Simulation summary

Formula, Symmetry, Case, Theory, Remark, Result, observed
MnFePdNi3Pt2, "Amm2, no. 38", -, DFT (PBE), -, avg. distance from Pt to its 12 NNs 2.656 Å, -
(10-10) PdNi surface, "R-3m, no. 166", 6.1 Å film, DFT (PBEsol), -, DOS near EF (about ±0.2 eV) 1.606 states/eV per atom; spin polarization P close to the Fermi level -76.24 %; maximum site-projected spin moment 0.928 μ_B, -
Sn3Ge2SiN8, Imm2, "Ga substituting for Ge, 1 in 4", MS2, -, maximum site-projected spin moment 0.098 μ_B, -
orthorhombic GeS, "Pnma, no. 62", -, rev-vdW-DF2, -, lattice parameter a 10.60 Å; b 3.687 Å; unit-cell edge length c 4.279 Å, "a = 10.47, b = 3.641, c = 4.297 Å (diffraction, on the paper's own axes)"
(110) CoAuAgGa surface, "P4mm, no. 99", 4.1 Å film, DFT (PBEsol), -, calculated E_gap 0.0 eV, -
(110) zinc blende SiGe surface, -, "4.0 Å film, hydrogen-capped", hybrid DFT (HSE06), -, "calculated direct gap Eg,dir 2.901 eV", -
(11-20) Mg2PCl surface, "P-6m2, no. 187", 11.2 Å film, DFT (LDA), doubtful: it includes the strain energy of another functional's geometry, E_surf 0.4 J m-2, -
Bi3Se4, "R-3m, no. 166", "P substituting for Se (P_Se) (6-fold site), 25% P", optB88-vdW, -, DOS near EF (about ±0.4 eV) 0.037 states/eV per atom, -
CaPbTe2, R-3m, "(11-20) surface, 9.0 Å film", RPBE, -, "calculated direct gap Eg,dir 1.729 eV", -
Ti4CN, "I-4m2, no. 119", -, DFT (LDA), -, formation enthalpy -1.2 eV/atom, -
B1 LiF, -, -, DFT (r2SCAN), -, calculated E_gap 10.3 eV, "band gap 13.7 eV (single crystal, direct)"
(010) Nb2O5 surface, "Pmmn, no. 59", 6.4 Å film, DFT (LDA), -, IP 6.0 eV, Nb2O5 (phase not stated): ionisation energy 7.79 eV
Ti3MoAl8, "Amm2, no. 38", "neutral Ti-site vacancy (V_Ti) (site 3 of 3), 36-atom cell, from the pure elements", DFT (LDA), doubtful: it includes the strain energy of another functional's geometry, defect formation enthalpy ΔHf 1.8 eV, -
InGaZnO4, "R3m, no. 160", "neutral O-site vacancy (V_O) (next to 3 Ga), 28-atom cell, from the pure elements", PBE+D3, doubtful: it includes the strain energy of another functional's geometry, defect formation enthalpy ΔHf 4.1 eV, -
sinoite (Si2N2O), -, "(010) surface plane, 11.0 Å film", PET-OMat-S (machine-learned potential), -, E_surf 2.0 J m-2, -
InGaO2, -, "Cd substituting for In (Cd_In) in a sheet, 11.1% Cd", PBEsol+D3(BJ), doubtful, E_vac − EF 5.3 eV, -
Sn2PtS5Se, "P3m1, no. 156", -, DFT (r2SCAN), doubtful: it includes the strain energy of another functional's geometry, formation enthalpy -0.5 eV/atom, -
WNbS3Te, "P3m1, no. 156", -, DFT (LDA), doubtful, DOS near EF (about ±0.4 eV) 0.489 states/eV per atom, -
NbPSe, Immm, "(001) surface, 6.2 Å film", DFT (r2SCAN), -, DOS near EF (about ±0.2 eV) 0.409 states/eV per atom, -
TaSnS2Se2, "Pm, no. 6", -, rev-vdW-DF2, without LO-TO splitting, highest-frequency Γ mode without LO–TO splitting 344 cm⁻¹, -
NaLiNb2O6, R3, "Cl substituting for O (site 1 of 2), 1 in 24", DFT (PBEsol), -, lattice parameter a 5.318 Å; unit-cell edge length c 15.15 Å; average nearest-neighbor distance at the doped site 2.373 Å; relative change in volume per atom 3.623 %, -
(010) HfZr3O8 surface, "Immm, no. 71", 10.4 Å film, DFT (r2SCAN), -, IP 7.2 eV, -
Cr2ICl5, -, sheet, revPBE, doubtful, IP 6.5 eV, -
Li3PS4, I-42m, "(100) surface, 14.0 Å film", DFT (r2SCAN), -, electron affinity χ 3.7 eV, -